Computed values

According to RS-DDH+SOC, gallium substituting for indium (GaIn) (site 1 of 2) in BaIn2O4 [P21/m, #11] (site fraction 1/8) has a computed widest gap near the Fermi level of 4.448 eV and a computed gap between filled and empty levels of 4.448 eV. As measured, undoped BaIn2O4 (monoclinic, P21/c) has a band gap of 2.8 eV (powder, diffuse reflectance). According to HSE03+SOC, Pb substituting for Ti in TiSi2 [P3212] (1 in 9) has a density of states within about 0.4 eV of the Fermi level of 0.321 states/eV per atom. According to PET-MAD-S 1.6 (machine-learned potential), silver trifluoride [Pnma, #62] has a volume of 15 Å³ per atom. At the HSE06 hybrid DFT level, chromium substituting for manganese (CrMn) in sodium permanganate [P21/c, #14] (site fraction 1/4) shows a lattice constant a of 6.021 Å, a lattice constant b of 8.614 Å, a lattice constant c of 8.914 Å, a mean distance from the doped site to its 4 nearest neighbours of 1.631 Å and a change in volume per atom of 0.442 %. According to r2SCAN meta-GGA, a neutral silver vacancy defect (VAg) (site 1 of 3) in Ba2Ag4Zn3Ga [P-4m2, #115] (30 atoms per supercell) has a mean outward shift of the defect site's first shell of neighbours of 0.011 Å and a largest shift of a host atom of 0.178 Å. At the HSE06 hybrid DFT level, a neutral nitrogen interstitial (N(i)) in BaCeN2 [P63/mmc, #194] (32 atoms per supercell) shows a computed widest gap near the Fermi level of 0.420 eV, a computed gap between filled and empty levels of 0.000 eV, a net spin moment of the cell of 1 μB and a largest spin moment on one atom of 0.153 μB. At the HISS level, the (001) surface of MoAl2 [Cmcm, #63] (film 7.3 angstroms in thickness) shows a work function of 4.1 eV. According to MACE-MPA-0 (machine-learned potential), Zr3In [P63/mmc, #194] has a formation energy of -0.2 eV per atom. At the HSE06 hybrid DFT level, a neutral tellurium interstitial (Te(i)) in HgZn5S3Te3 [P3m1, #156] (36 atoms per supercell) shows a computed widest gap near the Fermi level of 1.151 eV and a computed gap between filled and empty levels of 1.151 eV. According to DFT-LDA, a neutral gallium-on-gold antisite (GaAu) (site 2 of 4) in Au4Ga3Sn3 [P3m1, #156] (40 atoms per supercell) has a density of states within about 0.4 eV of the Fermi level of 0.344 states/eV per atom. At the DD-r2SCANH level, Mg2Zn4S3Se3 [Cm, #8] shows a computed widest gap near the Fermi level of 3.477 eV and a computed gap between filled and empty levels of 3.477 eV. At the HSE06 hybrid DFT level, nitrogen substituting for sulfur (NS) in Sc4ZnS2 [P21/m, #11] (site fraction 1/8) shows a density of states within about 0.4 eV of the Fermi level of 0.445 states/eV per atom.